Simulation summary

Formula & Space group & Case & experimental value & Functional & Remark & Result \\
\hline
Y$_{2}$La$_{2}$Si$_{3}$ & P$\bar{6}$m2 & - & - & LDA & - & calculated band gap 0.0 eV \\
ZnSnO$_{2}$ & P4mm & - & - & r²SCAN & doubtful: it includes the strain energy of another functional's geometry & E$_{f}$ -1.2 eV per atom \\
manganous sulfate & Cmcm & ε_[010] = +2.4%, uniaxial & unstrained MnSO4 (Cmcm): volume = 12.09 Å³/atom (diffraction) & PBE & - & average volume per atom 13 Å³ per atom \\
Ga$_{2}$La & P6/mmm & biaxial ε$_{∥}$ = +0.75%, (0001) plane & unstrained Ga2La (P6/mmm): volume = 23.79 Å³/atom (diffraction) & r²SCAN & - & average volume per atom 24 Å³ per atom \\
TiSeTe & - & sheet & - & HSEsol & doubtful: this k-mesh is coarse for a metal & work function 4.8 eV \\
Mn$_{3}$RbCs$_{2}$F$_{9}$ & P6$_{3}$/mmc & - & - & PBE+U & - & E$_{f}$ -3.0 eV per atom \\
CoFeMn$_{2}$V$_{2}$Ti$_{2}$ & P4mm & ε_[001] = +2%, uniaxial & - & AM05 & - & near-Fermi-level density of states (DOS, window half-width ≈ 0.2 eV) 0.669 states/eV per atom; spin polarisation near the Fermi level 18.44 %; maximum local spin moment 0.387 μ_B \\
SnTiS$_{4}$ & P3m1 & - & - & LDA & - & calculated lowest direct bandgap 0.478 eV \\